DFT results

rock-salt PbTe (Fm3̄m) by DFT-HSE06 -> calculated electronic band gap 1.05 eV [experimental value: band gap 0.19 eV (rock salt, 4 K, earlier experiment)]